Simulation summary

[RPBE] monoclinic Ni4PdPt3Si8 [Pm, no. 6], at 10 GPa: computed band gap = 0.00 eV
[hybrid DFT (HSE06)] orthorhombic Ge2O6Zr [Immm, no. 71]: computed band gap = 2.23 eV
[DFT-LDA] orthorhombic GeSe2Sn [Pmc21, no. 26]: computed band gap = 0.52 eV
[HSE06@PBE] Sn2SiGeO8 [Pmmm], +1% biaxial strain in the (001) plane: computed band gap = 2.72 eV
[hybrid DFT (HSE06)] ScGaO3 [R3c]: computed band gap = 5.25 eV
[DFT (PBE)] orthorhombic Ba2O6SnTi [Pmm2, no. 25], on the lattice of Pb2TiSnO6: computed band gap = 2.41 eV
[r2SCANh] Ge5Si [P-3m1], -3% biaxial strain in the (0001) plane: computed band gap = 0.61 eV
[DFT (PBE)] rhombohedral nickel monoaluminide (NiAl) [R-3m, no. 166], +1.6% uniaxial strain along [1-100]: computed band gap = 0.00 eV; vs measured: unstrained NiAl (CsCl structure, Pm-3m): band gap 0 eV (metallic, no gap)
[DFT (r2SCAN)] Pt2Ni2GeSi3 [Pm], +1.6% biaxial strain in the (001) plane, other dimensions held: computed band gap = 0.00 eV
[DFT (r2SCAN)] trigonal BN2Sc [P3m1, no. 156], on the lattice of InBN2: computed band gap = 2.05 eV
[DFT (PBE)] delta-MoN [P63mc], -1.2% biaxial strain in the (0001) plane: computed band gap = 0.00 eV; vs measured: unstrained MoN (P63mc): band gap 0 eV (a metal, no gap)
[DFT (PBEsol)] HgS2SbSe, 2D sheet, +0.8% biaxial strain in its plane: computed band gap = 1.06 eV